| formula | symmetry | case | experiment | functional | result |
|---|---|---|---|---|---|
| VCo3 | Pm-3m | Ir substituting for Co, 1 in 24 | - | r2SCAN meta-GGA | lattice constant a 3.494 Å; mean distance from the doped site to its 12 nearest neighbours 2.515 Å; change in volume per atom 1.551 % |
| MgBaTe$_2$O$_7$ | Ama2 | - | a = 5.558, b = 15.215, c = 7.307 Å (296 K, diffraction, on the paper's own axes) | HSE06 hybrid DFT | lattice constant a 5.558 Å; lattice constant b 15.41 Å; lattice constant c 7.304 Å |
| ordered CdSe$_{0.25}$Te$_{0.75}$ | Pm | - | - | r2SCAN meta-GGA | lattice constant a 7.899 Å; lattice constant b 4.565 Å; lattice constant c 15.13 Å |
| LaKS$_2$ | R$\bar{3}$m | - | a = 4.265, c = 21.929 Å (300 K, diffraction) | HSE06 hybrid DFT | lattice constant a 4.282 Å; lattice constant c 22.04 Å; density 3.447 g/cm³; mean distance to the nearest neighbour 2.999 Å; shortest distance between two atoms 2.908 Å |
| rhombohedral perovskite AlBiO$_3$ | - | Cu substituting for Bi (Cu$_\text{Bi}$), 1 in 8 | - | HSE06 hybrid DFT | lattice constant a 5.325 Å; lattice constant c 13.36 Å; change in volume per atom -1.251 % |
| In$_3$NiCa$_3$Ge$_2$ | P$\bar{6}$2m | - | - | r2SCAN meta-GGA | lattice constant a 7.328 Å; lattice constant c 4.325 Å; density 5.521 g/cm³; mean distance to the nearest neighbour 2.881 Å; shortest distance between two atoms 2.787 Å |
| orthorhombic TiCaO$_3$ | - | Lu substituting for Ca (Lu$_\text{Ca}$), 1 in 8 | - | r2SCAN meta-GGA | lattice constant a 5.467 Å; lattice constant b 7.618 Å; lattice constant c 5.343 Å; mean distance from the doped site to its 8 nearest neighbours 2.397 Å; change in volume per atom -0.143 % |
| SnHfO$_4$ | Cmmm | Bi substituting for Sn (Bi$_\text{Sn}$), 1 in 8 | - | r2SCAN meta-GGA | lattice constant a 6.815 Å; lattice constant b 6.857 Å; lattice constant c 3.220 Å; mean distance from the doped site to its 6 nearest neighbours 2.205 Å; change in volume per atom 1.507 % |
| Zn$_2$Ni$_4$Y$_2$La | C2/m | Sc substituting for Y (Sc$_\text{Y}$), 1 in 8 | - | r2SCAN meta-GGA | lattice constant a 9.705 Å; lattice constant b 4.141 Å; lattice constant c 8.092 Å; mean distance from the doped site to its 13 nearest neighbours 3.041 Å; change in volume per atom -1.002 % |
| In$_2$Y$_6$N | Fm$\bar{3}$m | - | - | r2SCAN meta-GGA | lattice constant a 9.715 Å |
| Zn$_7$Se$_2$Te$_5$ | Cm | Br substituting for Te (Br$_\text{Te}$) (site 5 of 5), 1 in 15 | - | r2SCAN meta-GGA | lattice constant a 7.367 Å; lattice constant b 4.241 Å; lattice constant c 24.37 Å; mean distance from the doped site to its 4 nearest neighbours 2.730 Å; change in volume per atom 0.642 % |
| Fe2UP2 | I4/mmm | zirconium on the uranium site (Zr(U)), 1 in 5 | - | DFT (PBEsol) | lattice constant a 3.744 Å; lattice constant c 9.190 Å; mean distance from the doped site to its 16 nearest neighbours 2.918 Å; change in volume per atom -0.913 % |